DFT results

1. rhodium nickel arsenide (RhNiAs) (P4/nmm): LAK mean atomic volume 13.7 Å³/atom [measured: volume 13.05 Å³/atom (diffraction)]
2. ordered W₀.₇₅Mo₀.₂₅S₁.₅Se₀.₅ (P3m1), under uniaxial strain of +1.5% in the [11-20] direction: PBE+D3(BJ) reciprocal of the direction-averaged inverse hole effective mass 0.694 mₑ, energy relative to the unstrained structure 2.529 meV per atom, σ (uniaxial, tension positive) 3.138 GPa
3. Cd2ZnCl6 (C2/m), -0.8% biaxial strain in the (010) plane: PBE+D3(BJ) calculated electronic band gap 3.54 eV
4. CaCu5-type LaNi₅: PET-OMat-S (machine-learned potential) mean atomic volume 14.2 Å³/atom [measured: volume 14.42 Å³/atom (diffraction)]
5. Ni₂AuSn intermetallic (F-43m): MACE-MPA-0 (machine-learned potential) mean atomic volume 15.3 Å³/atom
6. zinc oxide (ZnO) (P6₃/mmc): SevenNet-l3i5+D3(BJ) (machine-learned potential) energy per atom referenced to the P42/mnm structure 234.7 meV per atom
7. MgO (Fm-3m): PBE+D3(BJ) mean atomic volume 9.3 Å³/atom [measured: volume 9.34 Å³/atom (296 K, diffraction)]
8. goethite (HFeO₂), +3% (010) biaxial strain, out-of-plane dimension fixed: WC maximum atom-resolved spin moment 3.654 μ_B [measured: unstrained HFeO2 (Pnma): ordered moment 3.64 μB (for Fe, 64.8 K, neutron powder diffraction)]
9. ordered PbSn₄Se₂.₅Te₂.₅ (Cm): PET-MAD-S 1.6 (machine-learned potential) bulk modulus 32 GPa
10. ZrSiO₄ (Cmmm): PW91 reciprocal of the direction-averaged inverse hole effective mass 1.691 mₑ
11. macedonite (PbTiO₃), under biaxial strain of +1% in the (001) plane: DFT-PBEsol (remark: without LO-TO splitting) top zone-centre optical mode 625 cm^-1 [measured: unstrained PbTiO3 (tetragonal, P4mm): highest zone-centre phonon 794 cm⁻¹ (single crystal, A1(LO3) mode, Raman)]
12. Fe₂CoPd intermetallic (P4/mmm), under biaxial strain of -3.6% in the (001) plane: RPBE N(E) within ~0.2 eV of EF 0.880 states/eV per atom, mean magnitude of the group velocity on the Fermi surface 3.074 10⁵ m/s, degree of spin polarisation around EF -64.46 %, maximum atom-resolved spin moment 2.846 μ_B
13. HfOS (P2₁3): PET-OMAD-S (machine-learned potential) bulk modulus 142 GPa
14. As₂O₃ (P-3m1): revTPSS mean atomic volume 11.5 Å³/atom [measured: As2O3 (P21/c): volume 15.41 Å³/atom (diffraction)]
15. BiSbSe₃ (Cc), under biaxial strain of +2% in the (100) plane: DFT-PBE mean atomic volume 31.2 Å³/atom
16. NbTaC2 (P4/mmm): SevenNet-l3i5 (machine-learned potential) (remark: without LO-TO splitting) top zone-centre optical mode 528 cm^-1